Computed values

## VNi2Ag (space group P4/mmm)
vdW-DF2 results
formation energy per atom: 0.0 eV per atom

## Au2Rb2Se3S (space group Amm2, orthorhombic)
r²SCAN+rVV10 results
remark: doubtful: it includes the strain energy of another functional's geometry
formation energy per atom: -0.7 eV per atom

## AlYCd (space group P6_3/mmc, hexagonal)
HSE06 results
formation energy per atom: -0.5 eV per atom

## LuHOSe (space group P2_1/m, monoclinic)
BLYP results
remark: doubtful: it includes the strain energy of another functional's geometry
formation energy per atom: -1.9 eV per atom

## CoPdNi2 (space group P4/mmm)
PET-OMat-S (machine-learned potential) results
formation energy per atom: 0.0 eV per atom

## NbTaSc2O8 (space group P2, monoclinic)
HSE06 results
formation energy per atom: -3.3 eV per atom

## Mg2Si (space group P-62m)
optB88-vdW results
remark: doubtful: it includes the strain energy of another functional's geometry
formation energy per atom: -0.1 eV per atom
measured: Mg2Si (Fm-3m): formation enthalpy -67 kJ/mol

## BeCdGe2Bi4 (space group I-4, tetragonal)
PET-OMat-S (machine-learned potential) results
formation energy per atom: 0.2 eV per atom

## LiBSe2 (space group I-42d, tetragonal)
r²SCAN+D3(BJ)-ATM results
formation energy per atom: -0.7 eV per atom

## Hf3NiN (space group Cmcm)
HSE06 results
formation energy per atom: -1.0 eV per atom

## WNiF6 (space group R-3, rhombohedral)
PBEsol results
formation energy per atom: -2.1 eV per atom

## Zn2GeO4 (space group Imma, orthorhombic)
HSE06 results
formation energy per atom: -1.6 eV per atom